Calculated properties

[DFT (LDA)] Hg4PbSe4Te in I-4m2: calculated energy band gap = 0.00 eV
[DFT-PBEsol] Ag4AuSn intermetallic in C2, -3.6% uniaxial strain along [001]: calculated energy band gap = 0.00 eV
[r²SCAN+SOC] lutetium scandium indium sulfide (LuScIn4S8) in C2/m, -3% biaxial strain in the (010) plane, other dimensions held: calculated energy band gap = 0.00 eV
[DFT-HSE06] titanium aluminum boride (TiAlB4) in P6/mmm, 1 + 1 superlattice: calculated energy band gap = 0.00 eV
[RS-DDH] B3InN4 in P-43m, -1% biaxial strain in the (111) plane: calculated energy band gap = 4.77 eV
[DFT-PBEsol] lithium rubidium sodium selenide (LiRbNa2Se2) in P4mm: calculated energy band gap = 1.66 eV
[DFT-PBEsol] As2GaInO8 in C2: calculated energy band gap = 2.90 eV
[r²SCAN+D3(BJ)] wurtz-kesterite Cu2S4SiZn, +2.4% biaxial strain in the (100) plane, other dimensions held: calculated energy band gap = 1.98 eV [experiment: unstrained Cu2S4SiZn (orthorhombic, wurtzite-derived, Pmn21): band gap 3.04 eV]
[DFT-r2SCAN] delafossite CuO2Sc in R-3m: calculated energy band gap = 2.47 eV [experiment: optical gap 3.88 eV (3-layer polytype, powder, UV-vis absorption spectra)]
[DSH] Li2O4PTl in I-42m, -1.5% uniaxial strain along [100]: calculated energy band gap = 5.68 eV
[BLYP] C4Si2TiV in P3m1, on the lattice of WTiSi2C4: calculated energy band gap = 0.00 eV
[DSH] S2SeZn3 in R3m, +1.5% biaxial strain in the (0001) plane: calculated energy band gap = 3.26 eV
[HSEsol] NbPt intermetallic in P4/nmm: calculated energy band gap = 0.00 eV [experiment: NbPt (phase not stated): band gap 0 eV (a metal, no gap)]
[HSE12] cadmium gallium oxide (Cd2Ga2O5) in R3m: calculated energy band gap = 1.94 eV
[BEEF-vdW] Pt5Cd in C2/m, on the lattice of Pt5Zn: calculated energy band gap = 0.00 eV
[DFT-PBEsol] Sr8RuIr3 intermetallic in Pm-3m, +2% uniaxial strain along [111], other dimensions held: calculated energy band gap = 0.00 eV